Calculated properties

Ni2Al5 [R-3m], +1.6% (0001) biaxial strain by EAM (force field) -> elastic strain energy 4.057 meV/atom, average in-plane stress (tensile positive) 2.738 GPa
simple cubic Sn by LDA+SOC -> cell volume per atom 27.4 Å³ per atom [expt.: Sn (I41/amd): volume = 27.05 Å³/atom (diffraction)]
8H-SiC [P63mc], -0.75% uniaxial strain along [11-20] by r²SCAN -> hole conductivity effective mass (directional harmonic mean) 0.653 mₑ [expt.: unstrained SiC (6H, P63mc): hole mass = 1 m_e]
Fe3Co2Ni [P4/mmm], uniaxial [001] strain of +1% by LDA -> average Poisson strain -0.464 %
BaSrHfZrO6 [P42/mmc] by optB88-vdW (remark: doubtful: it includes the strain energy of another functional's geometry) -> energy per atom referenced to the F-43m atomic arrangement 0.221 meV/atom
ordered In0.8Al0.2As [Cm] by HSEsol -> theoretical E_g (direct) 0.769 eV
WB4 [Immm] by PBEsol -> density of states within about 0.2 eV of the Fermi energy 0.079 states/eV per atom, Hill shear modulus 258.4 GPa, Young's modulus (Voigt–Reuss–Hill average) 603.3 GPa
ordered InP0.125As0.875 [I-42m], +0.75% (110) biaxial strain by MACE-MPA-0 (machine-learned potential) -> elastic strain energy 0.986 meV/atom, average in-plane stress (tensile positive) 0.717 GPa
AlB3P4 [P-43m] by PBE -> effective mass of electrons 0.36 mₑ
NiFeO3 [R32] by PET-OMat-S (machine-learned potential) -> single-crystal elastic constant C44 45.31 GPa, Poisson's ratio (Voigt–Reuss–Hill average) 0.353, longitudinal sound velocity v_l (polycrystalline) 6.699 km s⁻¹, v_t (polycrystal) 3.190 km s⁻¹, elastic-constant Debye temperature T_D 493.4 K
LuScO3 [R3m], on the lattice of InScO3 by PBE -> effective mass of electrons 0.88 mₑ
ordered W0.5Mo0.5Te2 [P-3m1], under biaxial strain of +1.6% in the (0001) plane, other dimensions fixed by rev-vdW-DF2 (remark: doubtful) -> effective mass of electrons 0.79 mₑ
CrTaTe4, 2D sheet by PBE -> vacuum work function 4.53 eV
ordered Si0.5Ge0.5 [P3m1] by GW (G0W0@PBEsol) -> theoretical band gap E_g 0.87 eV [expt.: Si0.5Ge0.5 (alloy, amorphous): optical gap = 1.43 eV (film, hydrogenated a-Si,Ge:H, about 50 at.% Ge, magnetron sputtered, Tauc plot)]
FePtCo6 [P4/mmm] by MACE-MPA-0 (machine-learned potential) -> frequency of the lowest Γ-point optical mode (negative values denote imaginary frequencies) 108.4 cm-1
Mo2SSe3, sheet by r²SCAN (remark: doubtful) -> VBM depth below vacuum 5.48 eV
GaBNP [P3m1], at p = 6 GPa by rev-vdW-DF2 -> density of states within about 0.2 eV of the Fermi energy 0.160 states/eV per atom, Fermi velocity averaged over the Fermi surface 11.91 10⁵ m/s
Mn2CoPd [P4/mmm] by PBE -> E_form -0.09 eV/atom
ordered Hf0.25Zr0.5Ti0.25O2 [I-42m], uniaxial [001] strain of +1.6% by PBE (remark: doubtful) -> effective mass of electrons 3.06 mₑ
Ga2S3 [R-3c], +2.4% (0001) biaxial strain by CHGNet 0.3.0 (machine-learned potential) -> cell volume per atom 19.9 Å³ per atom [expt.: unstrained Ga2S3 (Cc): volume = 21.34 Å³/atom (294 K, diffraction)]
L12 Pt3Sn [Pm-3m] by PBE -> elastic-constant Debye temperature T_D 242.7 K
4H-GeC [P63mc] by SCAN -> effective mass of electrons 0.32 mₑ
Na5NiSO2 [P4/mmm], -2% biaxial strain in the (100) plane by PBEsol -> cell volume per atom 17.9 Å³ per atom [expt.: unstrained Na5NiSO2 (P4/mmm): volume = 18.99 Å³/atom (diffraction)]
ordered Ta0.75Nb0.25Co2 [P3m1] by PET-OMat-S (machine-learned potential) -> Hill shear modulus 98.45 GPa, Young's modulus (Voigt–Reuss–Hill average) 255.5 GPa, single-crystal elastic constant C11 372.6 GPa, single-crystal elastic constant C12 138.9 GPa, single-crystal elastic constant C13 129.4 GPa, single-crystal elastic constant C33 352.6 GPa